First-principles data

GaAl₃As₄ (P2/m), point defect Al_As⁰ (next to 5 Al and 1 Ga), 32-atom cell, from the pure elements; PET-MAD-S 1.6 (machine-learned potential); formation energy: 1.56 eV
HfMoSe₃Te (P3m1), point defect Oᵢ⁰, 24-atom cell, from the pure elements; rev-vdW-DF2; formation energy: -3.59 eV
Ba₂Se₃S (Pc); WC; mean electron effective mass: 0.18 m_e
hexagonal Laves phase HfCr₂, point defect V_Cr⁰ (site 1 of 2), 36-atom cell, Hf-rich; r2SCAN; formation energy: 3.58 eV
fluorite-type CoSi₂, (111) surface plane, 9.2 Å film; PBE (remark: doubtful: it includes the strain energy of another functional's geometry); surface energy: 1.52 J/m2
GeSi₂N₄ (P2₁/m), (010) surface plane, 7.5 Å film; SevenNet-0 (machine-learned potential); surface energy: 2.32 J/m2
TiSiO4 (P2/c), (001) surface, 8.9 Å film; PBEsol; surface energy: 1.32 J/m2
diamond cubic Si; r2SCAN; volume: 20.2 Å³/atom; vs experiment: volume = 20.02 Å³/atom (diffraction)
TiSnSe4 (P2/m); PBE (remark: doubtful: it includes the strain energy of another functional's geometry); formation energy: -0.65 eV/atom
anatase (TiO₂), (110) surface plane, 6.7 Å film; r2SCAN; electron affinity: 4.19 eV; vs experiment: TiO2 (anatase, I41/amd): electron affinity = 4.1 eV (conduction band minimum relative to vacuum)
MnRh, (110)-oriented slab, about 8 Å thick; PBE; work function: 4.57 eV
InAlO3 (P63/mmc), N substituting for O (4-fold site), 1 in 18; PBEsol; substitution energy: 5.26 eV
SiGeO4 (P63mc); MACE-MPA-0+D3(BJ) (machine-learned potential) (remark: doubtful: the cell and its end members may not have kept one structure); energy of mixing from SiO2 and GeO2 in the P63/mmc structure: 3.684 meV/atom
stranskiite (CuZn₂As₂O₈), (001) surface plane, 6.3 Å film; r2SCAN+D3(BJ); largest spin moment on one atom: 0.675 μB
PtNiGe₂ (P2₁/m), (010) surface plane, 7.3 Å film; r2SCAN+rVV10; work function: 4.81 eV
Hf₃TiO₈ (Fmm2), point defect La_Hf (8-fold site), 1 in 6; PW91; largest spin moment on one atom: 0.231 μB